Compound  Space group  Case  expt.  Theory  Remark  Result
ordered Hf0.125Zr0.875  Immm, #71  (112) facet  -  r²SCAN  -  surface energy per unit area 1.8 J/m2
AgSb3  R-3m  -  -  r2SCAN+rVV10, for the best-conducting or the mean polarisation  -  first plasmon energy E_p (best-conducting or mean polarisation) 15.40 eV
BeHgS2  I-42d, #122  -  -  r²SCAN  -  highest principal lattice thermal conductivity (LTC) at room temperature from an r2SCAN phonon BTE calculation 2.13 W/(m·K)
Au2Ba3Sn3  Cmcm, #63  (130) facet  -  GGA-PBEsol  -  vacuum work function 3.0 eV
niobium tetratelluride  P4/mcc, #124  -  -  r2SCAN+rVV10  -  photon-energy span of the optically clear window above the lowest-lying plasmon mode 0.16 eV; spectral width of the hyperbolic region 0.01 eV; C* 1; CIELAB L* 71.7; colour coordinate a* -1; b* value -1
LiCdBO3  P-1  gap: HSE06, wavelength: 589, thickness: 500  -  r2SCAN with independent particles and HSE06's gap, where absorption reaches 1 per μm  0.82 eV above the gap  absorption onset (α = 1 μm⁻¹) 5.12 eV
Al12Fe7  P-1, #2  -  -  r²SCAN  -  mass per unit volume 4.61 g/cm3; formation energy with respect to competing phases 23 meV per atom; cohesion energy 4.22 eV per atom; electronic DOS g(E_F) 0.38 per eV per atom
N5NbSc4  I4/m, #87  -  -  isotropic Eliashberg theory in r2SCAN  -  T_c (iso. Eliashberg, r2SCAN) 6.2 K
Na4Ni5O10  P-1  -  -  r2SCAN+U with the gap of HSE06, with independent particles  -  film extinction coefficient at 193 nm 1.22; refractive index n of the film at 193 nm 1.39
Nd(C4H10O4)Cl3·6H2O  P-1, #2  -  -  r2SCAN+D4  -  mass per unit volume 2.13 g/cm3; formation energy with respect to competing phases 71 meV per atom
magnesium silicide  Fm-3m, #225  -  -  HSE06, without spin-orbit coupling  -  calculated band gap energy E_g of the photodiode material 0.56 eV
Sb2TeY3  I4/mmm, #139  -  -  the bands' velocities (r2SCAN, with PBEsol's spin-orbit correction)  -  r2SCAN plasma energy including any spin-orbit correction 3.85 eV
SnO2  P3121  -  SnO2 (P42/mnm): volume = 11.91 Å³/atom (diffraction)  HSE  -  volume 18 Å^3/atom
2H-AgCoO2  P63/mmc  -  -  r2SCAN+U  -  incompressibility 188 GPa
zirconium oxysulfide  P2_13, #198  (110) facet  -  r2SCAN+rVV10  -  surface energy per unit area 1.2 J/m2
Rb2AgRhBr6  P-3m1  -  -  r2SCAN+rVV10  -  heat of formation -1.1 eV per atom
BiO4Y  P4/nbm, #125  -  -  r²SCAN  -  magnetic moment per atom 0.0 μB/atom
As4In2SnZn  I-42m, #121  (110) facet  -  r²SCAN  -  surface energy per unit area 0.6 J/m2
Cu3GaTe4  Pmn2_1, #31  -  -  r2SCAN+rVV10  without scattering by electrons; metallic, and in good metals electrons carry most of the heat; the lattice part leaves out scattering by electrons, so may be too high  κ_ph,a (300 K, r2SCAN BTE) 8.32 W/(m·K); κ_L along b at room temperature (r2SCAN, phonon BTE) 8.68 W/(m·K); lattice thermal conductivity along [001] at room temperature obtained by solving the BTE with r2SCAN force constants 11.77 W/(m·K); directionally averaged lattice thermal conductivity κ_l at room temperature for a monoisotopic composition (Peierls–Boltzmann equation, r2SCAN) 9.77 W/(m·K); highest principal lattice thermal conductivity (LTC) at room temperature from an r2SCAN phonon BTE calculation 11.77 W/(m·K)
Fe4Zn  I4/m, #87  -  -  r²SCAN  -  volume 12 Å^3/atom
SbSe2  C2/m, #12  (010) facet  -  r2SCAN+rVV10  -  surface energy per unit area 0.3 J/m2
HfNi12Zn3  Im-3m, #229  -  -  r²SCAN  -  mass per unit volume 9.81 g/cm3; formation energy with respect to competing phases 24 meV per atom; cohesion energy 4.36 eV per atom; electronic DOS g(E_F) 0.54 per eV per atom
C5N4  R3c, #161  (11-23) facet  -  r²SCAN  perhaps lowered by a distortion  surface energy per unit area 0.1 J/m2
Sb2TlZn2  I4cm, #108  -  -  r²SCAN  -  magnetic moment per atom 0.0 μB/atom
Ba2CaF14RhV2  C2/c, #15  -  -  r2SCAN+U  -  shear modulus of elasticity 28 GPa; Young's modulus 72 GPa
Bi8Se3  R-3m, #166  -  -  r2SCAN+D4  -  mean imaginary relative permittivity ε″ due to interband transitions in the 800–2500 nm range 25.6
Y2Co15Al2  R-3m  -  -  GGA-PBEsol  -  average current spin polarisation with electron–phonon scattering alone 88 %; max. current spin polarization P_max over all directions (e–ph scattering only) 90 %; magnitude of the average transport spin polarization (electron–phonon scattering only) 88 %; lowest principal resistivity ρ_min at room temperature (phonon scattering only) 29.15 micro-ohm cm
La2ZrO5  Pnma  (101) surface  -  r²SCAN  -  ionization potential (IP) 5.2 eV
DyAgSi  P-62m  -  -  r²SCAN  only rough, in a semimetal  intermediate-to-maximum principal plasma frequency ratio 0.57
BC2Sc2  I4/mmm, #139  -  -  r²SCAN  -  mass per unit volume 3.50 g/cm3; formation energy with respect to competing phases -21 meV per atom; cohesion energy 6.60 eV per atom; electronic DOS g(E_F) 0.35 per eV per atom
La4SnTe3  I4/mmm, #139  -  -  r2SCAN+rVV10  -  incompressibility 58 GPa
AuCaIn2  Cmcm, #63  (010) facet  -  r²SCAN  -  vacuum work function 3.2 eV